rVV10 run on HfSn₂Se₆ (space group R3̄), +3.6% uniaxial strain along [11-20], other dimensions held finished: computed VBM–CBM gap = 0.00 eV
M06 run on Ga₂Al₃N₅ (space group R3m), -3.6% biaxial strain in the (0001) plane finished: computed VBM–CBM gap = 5.06 eV; vs lab value: Al0.6Ga0.4N (alloy, wurtzite, P63mc): band gap 4.72 eV (film, 295 K, optical transmission)
PBEsol+DMFT run on Co₂GaAl (space group P4/mmm) finished: computed VBM–CBM gap = 0.00 eV
WC run on Au2ZnCl4 (space group I-42m) finished: computed VBM–CBM gap = 0.90 eV